| Compound | Symmetry | Case | Functional | Remark | WF [eV] | observed |
|---|---|---|---|---|---|---|
| (010) Hf₂TaMoSi₂ surface | Pmc2₁ | 16.5 Å film | r2SCAN | - | 4.09 | - |
| (101) Pt₅Zn₄Ga surface | P4/mmm | 5.6 Å film | HSE06 | doubtful | 4.44 | - |
| Pd2Ni3GeSi3 | Amm2 | (010) surface, 21.5 Å film | r2SCAN | - | 4.82 | - |
| Zr4In2N | I41/amd | (101) surface, 8.7 Å film | LDA | - | 3.67 | - |
| (112̄0) V₂CGe surface | R3m | 8.8 Å film | LDA | - | 4.28 | - |
| (100) PdGa₃ surface | Cmcm | 5.1 Å film | r2SCAN+SOC | - | 4.30 | - |
| Ta8Ni | I4/mmm | (110) surface, 13.5 Å film | HSEsol | - | 5.01 | - |
| (100) BaPtSi₃ surface | I4mm | 11.0 Å film | r2SCAN+SOC | - | 3.56 | - |
| TiNbCAs | P-3m1 | (11-20) surface, 6.5 Å film | r2SCAN+D3(BJ)-ATM | - | 4.23 | - |
| (100) Zr₅Ru surface | C2/m | 15.4 Å film | PBEsol | - | 3.53 | - |
| (101) FeSi₂ surface | P4/mmm | 7.1 Å film | HSE06 | - | 4.69 | FeSi2 (Cmce): work function 4.7 eV (film, ultraviolet photoelectron spectroscopy) |
| (101̄1) Ba₂Au₃ surface | R3̄m | 12.2 Å film | PBEsol+D3 | - | 2.04 | - |
| (100) Sr₂Ca₂Mg surface | I4/mmm | 8.3 Å film | mBEEF | - | 2.72 | - |
| (110) ordered Ta₁.₅Nb₀.₅Mo surface | P4/mmm | 9.1 Å film | SG4 | - | 4.55 | - |
| (100) Au₆AgIn₂ surface | P4₂/mnm | 4.4 Å film | HSE06 | doubtful | 4.38 | - |
| (100) Ca₃Cu₂Al₇ surface | C2/m | 13.5 Å film | SG4 | - | 3.51 | - |
| NbS₂ | P6̄m2 | ultrathin sheet, 2 layers | rVV10 | - | 6.24 | - |
| (101) Zr₄NbGa₃ surface | I4/mcm | 4.7 Å film | HSE06 | - | 3.53 | - |
| (010) PdAu₂Sn₄ surface | C2/m | 10.4 Å film | vdW-DF3-opt2 | - | 4.69 | - |
| CoPtPdNi | I-4m2 | (100) surface, 7.5 Å film | r2SCAN | - | 4.90 | - |
| (112̄0) Ru₂Ir₂Co surface | R3m | 6.7 Å film | r2SCAN | doubtful | 4.50 | - |
| (112̄0) Ba₂NiZn surface | R3m | 4.3 Å film | WC | - | 1.13 | - |
| (110) VPd₂Cu surface | P4/mmm | 5.8 Å film | HSE06 | - | 4.55 | - |
| (101) Nb₄CoAs surface | P4/mcc | 7.8 Å film | WC | - | 4.14 | - |
| RuCo2Al3 | P4/mmm | (110) surface, 8.2 Å film | LDA | - | 4.89 | - |
| (110) WNi₂ surface | Immm | 10.6 Å film | HISS | - | 5.18 | - |
| (100) CaRh₂GeP surface | I4mm | 6.0 Å film | rVV10 | - | 4.17 | - |
| (101̄0) GdPdIn surface | P6̄2m | 19.7 Å film | PBEsol | - | 3.27 | - |
| (110) V₈Au surface | I4/mmm | 6.3 Å film | HSE06 | - | 4.65 | - |
| Ti2PBi | P63/mmc | (11-20) surface, 7.3 Å film | r2SCAN | - | 4.28 | - |
| (101̄0) SrAgCu₂Sb₂ surface | P3̄m1 | 3.8 Å film | r2SCAN+SOC | doubtful | 4.21 | - |
| (101̄0) Ta₂Nb surface | P3̄m1 | 12.0 Å film | r2SCAN | - | 3.84 | - |